{"compound": "Cs2RbZrCl6", "space_group": "R-3m", "method": "r2SCAN+rVV10", "μ_0M_s [T]": 0.034}
{"compound": "La2Nb2O5Se2", "space_group": "I4/mmm", "method": "r2SCAN meta-GGA", "μ_0M_s [T]": 0.083, "spin polarization at EF [%]": 54}
{"compound": "YbMoO4Cl", "space_group": "P-1", "method": "r2SCAN meta-GGA", "μ_0M_s [T]": 0.098}
{"compound": "Eu2GeI6", "space_group": "P-31m", "method": "r2SCAN+rVV10", "μ_0M_s [T]": 0.44}
{"compound": "CoFe2Zn", "space_group": "P4/mmm", "method": "r2SCAN meta-GGA", "μ_0M_s [T]": 1.72, "spin polarization at EF [%]": -54}
{"compound": "Co2TiGe", "space_group": "Fm-3m", "method": "r2SCAN meta-GGA", "μ_0M_s [T]": 0.48, "spin polarization at EF [%]": 100, "lab value": "saturation moment per atom = 0.485 μB (L2_1 Heusler, 5 K, SQUID magnetometry)"}
{"compound": "Fe2NiP2Ru", "space_group": "Pmc2_1", "method": "r2SCAN meta-GGA", "μ_0M_s [T]": 0.59, "spin polarization at EF [%]": -23}
{"compound": "Sc3Zr3FeBi2", "space_group": "P-62m", "method": "r2SCAN meta-GGA", "μ_0M_s [T]": 0.066, "spin polarization at EF [%]": 36}